compound	space group	system	method	remark	result	measured
ordered TiSi0.75Ge0.25	No. 10	+4.5% uniaxial strain along [100]	r2SCAN	-	volume 15 Å3/atom	-
Ti13Fe3 intermetallic	No. 38	-	MACE-MPA-0 (machine-learned potential)	without LO-TO splitting	highest Γ-point phonon frequency 250 cm^-1	-
calcium indium vanadium fluoride CaInVF6	No. 149	-1% uniaxial strain along [0001]	HSE06	-	average strain perpendicular to the loading direction 0.373 %	-
PbCdSSe	No. 166	-	PET-MAD-S 1.6 (machine-learned potential)	-	E_f -0.7 eV per atom	-
PtTi4Al5	P4/m	-1.2% uniaxial strain along [001]	r2SCAN	-	average strain perpendicular to the loading direction 0.525 %	-
strontium tantalum oxide Sr2Ta2O7	No. 36	+3% biaxial strain in the (001) plane, other dimensions held	PBEsol	-	E_strained − E_unstrained 24.64 meV atom⁻¹; average in-plane normal stress (+ tensile, − compressive) 9.287 GPa	-
LuYMg6	P4/mmm	-	r2SCAN	-	volume 25 Å3/atom	-
BaAs2O6	No. 15	-	SevenNet-0+D3(BJ) (machine-learned potential)	-	volume 14 Å3/atom	-
CsSn2Br5	I4/mcm	-	CHGNet 0.3.0 (machine-learned potential)	-	volume 39 Å3/atom	volume 34.36 Å³/atom (diffraction)
H6InGaN2F6	No. 8	+1% biaxial strain in the (001) plane	PBEsol	-	volume 10 Å3/atom	-
C3H6Cl6Si3	No. 2	at 1 GPa	r2SCAN+D3(BJ)	-	longest Si–neighbour distance in the first coordination sphere 2.063 angstrom; ΔV/V -8.337 %	-
C	C2/m	-0.5% uniaxial strain along [100]	SCC-DFTB (tight binding)	-	directional harmonic mean hole mass ⟨1/mh*⟩⁻¹ 0.704 m_0; E_strained − E_unstrained 0.628 meV atom⁻¹; uniaxial stress (+ tensile, − compressive) -6.687 GPa	unstrained C (diamond, Fd-3m): hole mass 1.1 m_e (300 K)
ScCa2TaO6	Fm-3m	on the lattice of ScPb2TaO6	HSE06	-	calculated E_gap 4.7 eV	-
zirconium titanium nickel silicide ZrTiNi2Si2	No. 160	-	r2SCAN	-	me* 0.81 m_0	-
C18H14O2Se2	P-1	+1.5% biaxial strain in the (010) plane, other dimensions held	GW (G0W0 from HSE06)	-	calculated E_gap 2.3 eV	-
BaMgZnBi2 intermetallic	No. 36	-	MACE-MPA-0 (machine-learned potential)	-	E_f -0.5 eV per atom	-
cadmium calcium oxide Cd3CaO4	No. 65	+0.5% biaxial strain in the (001) plane	B1WC	-	calculated E_gap 1.4 eV	-
nickel copper antimonide Ni5CuSb2	No. 166	R-3m order with 100% unlike pairs	r2SCAN	-	electronic DOS in a window of about ±0.4 eV centered on the Fermi energy 0.571 states/eV per atom	-
Pb4GeS2Se3	No. 166	-	optB88-vdW	-	volume 28 Å3/atom	-
Au3VS3Te	No. 160	-	r2SCAN	-	directional harmonic mean hole mass ⟨1/mh*⟩⁻¹ 0.631 m_0; Hill shear modulus 15.53 GPa; isotropic Young's modulus in the Voigt–Reuss–Hill (VRH) scheme 40.49 GPa; elastic modulus C11 59.01 GPa; elastic modulus C12 24.39 GPa	-
CdHg2Zn2S5	R3m	-	r2SCAN	-	volume 23 Å3/atom	-
rubidium sodium zinc selenide RbNaZnSe2	No. 15	-	HSE06	-	E_f -1.1 eV per atom	-
Sr2AgCuS2F2	No. 115	-	HSE06	-	E_f -2.2 eV per atom	-
Ag7In intermetallic	No. 47	-	PBEsol	without LO-TO splitting	highest Γ-point phonon frequency 175 cm^-1	-